Nb<sub>5</sub>Tl [Cmmm] by PBEsol -> volume 18.1 Å³ per atom
Ni<sub>2</sub>CuSn [Pmmm] by HSE06 -> volume 13.1 Å³ per atom; vs experimental value: Ni2CuSn (Fm-3m): volume = 13.05 Å³/atom (diffraction)
AsTe [Fm-3m] by HISS -> volume 24.9 Å³ per atom
HgZnO<sub>2</sub> [I-42d] by PBEsol -> volume 14.4 Å³ per atom
Zr<sub>3</sub>Pt<sub>2</sub>Ni [P2<sub>1</sub>/m] by r²SCAN -> volume 18.3 Å³ per atom
LaCo<sub>2</sub>SiP [I4mm] by MACE-MPA-0 (machine-learned potential) -> volume 15.7 Å³ per atom
Nb<sub>6</sub>IrAu [Pm-3] by HSE06 -> volume 17.2 Å³ per atom
UFe₂CSi [Cmcm] by MACE-MPA-0 (machine-learned potential) -> volume 13.0 Å³ per atom
BaCaIrZn<sub>6</sub> [P3m1] by PET-OMat-S (machine-learned potential) -> volume 20.6 Å³ per atom
Cs<sub>2</sub>Al<sub>2</sub>P<sub>2</sub>S [C2/m] by PBEsol -> volume 27.1 Å³ per atom
BaSr<sub>5</sub>Au<sub>4</sub>Zn<sub>4</sub>As<sub>8</sub> [C2/m] by PET-MAD-S 1.6+D3(BJ) (machine-learned potential) -> volume 23.9 Å³ per atom
Mg<sub>2</sub>SnGe<sub>3</sub>O<sub>6</sub> [Cm] by r²SCAN -> volume 15.0 Å³ per atom
HgAlSCl [P3m1] by MACE-MPA-0 (machine-learned potential) -> volume 30.5 Å³ per atom
Ba<sub>3</sub>NbSn<sub>2</sub>O<sub>9</sub> [P-3m1] by SevenNet-0 (machine-learned potential) -> volume 15.0 Å³ per atom
FeZn<sub>2</sub>Ga<sub>6</sub> [P-62m] by PBEsol -> volume 15.3 Å³ per atom
TaNb3Se8 [P-3m1] by BEEF-vdW -> volume 23.3 Å³ per atom
InVO4 [I41/a] by r²SCAN -> volume 11.0 Å³ per atom; vs experimental value: InVO4 (Cmcm): volume = 13.53 Å³/atom (diffraction)
CsK<sub>3</sub>Ag<sub>4</sub>F<sub>12</sub> [P422] by SevenNet-l3i5 (machine-learned potential) -> volume 17.3 Å³ per atom
BaPtIn<sub>2</sub> [P2<sub>1</sub>/m] by PBEsol -> volume 25.7 Å³ per atom
SnPb<sub>3</sub> [I-42d] by HSE06 -> volume 31.0 Å³ per atom
Cu<sub>2</sub>GeO<sub>3</sub> [Cc] by r²SCAN+D3(BJ) -> volume 12.2 Å³ per atom
Sc<sub>3</sub>RhAl<sub>3</sub>Si<sub>2</sub> [P-62m] by PBEsol -> volume 16.7 Å³ per atom
Mg<sub>4</sub>La<sub>4</sub>BiSb<sub>3</sub>O<sub>2</sub> [Amm2] by r²SCAN -> volume 23.7 Å³ per atom
Sc<sub>2</sub>As [P-62m] by PET-MAD-S 1.6 (machine-learned potential) -> volume 19.7 Å³ per atom
AgAlTe2 [Pmn21] by PBEsol -> volume 30.1 Å³ per atom; vs experimental value: AgAlTe2 (I-42d): volume = 29.31 Å³/atom (diffraction)
YNiSiN [P4/nmm] by PBEsol -> volume 13.3 Å³ per atom
Ga<sub>2</sub>Al<sub>3</sub>Sb<sub>2</sub>P<sub>3</sub> [Cm] by MACE-MPA-0 (machine-learned potential) -> volume 23.9 Å³ per atom
Nb<sub>8</sub>Sn<sub>3</sub>AuC<sub>4</sub> [Imm2] by HSE06 -> volume 15.4 Å³ per atom
NiAlGe [F-43m] by r²SCAN -> volume 14.6 Å³ per atom
CaCu3PdZn2 [Fmm2] by r²SCAN -> volume 15.1 Å³ per atom
Nb<sub>4</sub>V<sub>3</sub>MoCr<sub>16</sub> [P-43m] by PBEsol -> volume 12.9 Å³ per atom
MnBeSe<sub>2</sub> [P-4m2] by r²SCAN -> volume 21.2 Å³ per atom